Computed values

1. In2Co3B2 (Cmmm, No. 65): LDA (remark: doubtful: it includes the strain energy of another functional's geometry) formation energy -0.12 eV/atom
2. Sn2Ru (I4/mcm, No. 140), uniaxial strain ∥ [100]: -2.4%: PBEsol volume 19.0 Å³/atom [measured: unstrained Sn2Ru (I4/mcm): volume 19.37 Å³/atom (diffraction)]
3. La2As (I4/mmm, No. 139): MACE-MPA-0 (machine-learned potential) formation energy -0.99 eV/atom
4. Hf3Al (Pm-3n): r²SCAN Poisson's ratio (Hill average) 0.265, longitudinal speed of sound in a polycrystal 4.140 km/s, transverse speed of sound in a polycrystal 2.341 km/s, elastic Debye temperature 283.3 K
5. Ga3B5N6Sb2 (Pm, No. 6), lattice parameters set to Al3B5N6Sb2 values: rev-vdW-DF2 calculated band gap 0.00 eV
6. Pb2Sn2S3Te (Cm): r²SCAN volume 28.0 Å³/atom
7. V2CdS6 (C2/m, No. 12): r²SCAN+D3(BJ) (remark: doubtful) density of states within about 0.2 eV of the Fermi level 0.323 states/eV per atom
8. AlFeRuTa (F-43m, No. 216): MACE-MPA-0 (machine-learned potential) longitudinal speed of sound in a polycrystal 6.317 km/s, transverse speed of sound in a polycrystal 3.410 km/s, elastic Debye temperature 470.4 K
9. InGa3Tl4Se8 (P3m1), +1% biaxial strain in the (0001) plane: r²SCAN0 calculated band gap 0.92 eV
10. MgLaAlO4 (Aem2): MS2 (remark: doubtful: it includes the strain energy of another functional's geometry) formation energy -3.07 eV/atom
11. arsenous chloride (R-3, No. 148): r²SCAN+D3(BJ) volume 29.9 Å³/atom
12. Rb2AgCuTe2 (P-6m2): HSE06 formation energy -0.74 eV/atom
13. Mg2MnWO6 (P21/c), no spin: r²SCAN volume 9.8 Å³/atom
14. Zr2CoZn (P4/mmm), on the lattice of Ti2CoZn: rMS-RPBEl density of states within about 0.2 eV of the Fermi level 0.717 states/eV per atom, mean Fermi velocity 3.375 10⁵ m/s
15. Al5Co2 (R-3m, No. 166), ferromagnetic order: PBEsol density of states within about 0.4 eV of the Fermi level 0.631 states/eV per atom, spin polarisation near the Fermi level -16.75 %, largest spin moment on one atom 0.547 μB
16. W2ZnY2Pb2O12 (R-3, No. 148), +1% biaxial strain parallel to (0001), zero out-of-plane strain: PBEsol calculated band gap 2.50 eV
17. MnSrSb2 (P4/nmm, No. 129), +1.5% biaxial strain parallel to (001), zero out-of-plane strain: TPSS largest spin moment on one atom 3.861 μB [measured: unstrained MnSrSb2 (orthorhombic Pnma): ordered moment 4 μB (single crystal, for Mn, 80 K, single-crystal neutron diffraction)]
18. SrIrRhO6 (P-31m): PBEsol density of states within about 0.4 eV of the Fermi level 0.738 states/eV per atom, spin polarisation near the Fermi level 2.63 %, largest spin moment on one atom 0.372 μB
19. Nb2Pb3O8 (R-3m, No. 166): r²SCAN volume 16.2 Å³/atom
20. In5AgLa (P4/mmm, No. 123), -1.5% biaxial strain parallel to (001): HSE06 calculated band gap 0.00 eV
21. NaCs2NF6 (Fm-3m, No. 225): HSE06 electron effective mass 1.42 m_e
22. NiSr2O3Cl (P4/nmm, No. 129): r²SCAN+rVV10 density of states within about 0.4 eV of the Fermi level 0.253 states/eV per atom, spin polarisation near the Fermi level 55.44 %, largest spin moment on one atom 0.928 μB
23. Nb2TaTi3GeSi2 (Imm2, No. 44): HSE06 density of states within about 0.4 eV of the Fermi level 0.557 states/eV per atom
24. W4C3 (R-3m, No. 166): MACE-MPA-0 (machine-learned potential) lowest optical phonon at the zone centre (negative if imaginary) 41.54 cm⁻¹